Computed values

Pb3 Se1 Te2 in Immm, orthorhombic, constrained to the Ba3SeTe2 lattice by DD-PBE0+SOC => calculated E_g 0.33 eV
Fe2BiNbO6 in R3 by vdW-DF-C09 => calculated E_g 0.00 eV
La2 O6 Sc1 Y1 in R3, rhombohedral by HISS => calculated E_g 6.37 eV
zinc-blende ZnSe in F-43m, cubic by DFT-HSE06 => calculated E_g 2.37 eV [measured: band gap = 2.7 eV (zincblende, 298 K)]
Cl6 Li2 Pb1 Sn1 in R3, rhombohedral by DFT-HSE06 => calculated E_g 4.49 eV
Ti4 W1 in C2/m, monoclinic, constrained to the WMo4 lattice by r2SCAN+SOC => calculated E_g 0.00 eV
Cd2 Mg2 S1 Se2 Te1 in P1, triclinic by DFT-r2SCAN => calculated E_g 2.03 eV
CaTlN in P4/nmm by HSE12s => calculated E_g 0.00 eV
cubic BN, [110], [001] shear strain component = +1.5% by TASK => calculated E_g 5.36 eV [measured: unstrained BN (cubic (zincblende), F-43m): band gap = 6.0 eV (indirect)]
Cd3 Mg1 S4 in Pmm2, orthorhombic by DFT-HSE06 => calculated E_g 2.57 eV
Al1 Hf4 In1 in P-6m2, hexagonal by LAK => calculated E_g 0.00 eV
Pt1 S1 Si1 in Pca21, orthorhombic, under 5 GPa pressure by DFT-HSE06 => calculated E_g 1.94 eV
Hf2 S2 Se4 Ta1 in P3m1, trigonal by rev-vdW-DF2 => calculated E_g 0.00 eV
hexagonal ZnS, [0001], [11-20] shear strain component = +2.25% by GLLB-SC => calculated E_g 3.69 eV [measured: unstrained ZnS (2H, P63mc): band gap = 3.91 eV (2 K, gap at Gamma)]
B1 C1 Rh1 Y1 in P4/nmm, tetragonal by SOGGA11 => calculated E_g 0.00 eV
1T-SnSe2, [11-20], [0001] shear strain component = +1.12% by HSE06+D3 (remark: doubtful: the k-points may have missed a band edge, or a crossing of bands) => calculated E_g 1.49 eV [measured: unstrained SnSe2 (1T layered hexagonal (trigonal), P-3m1): band gap = 1.0 eV (optical absorption)]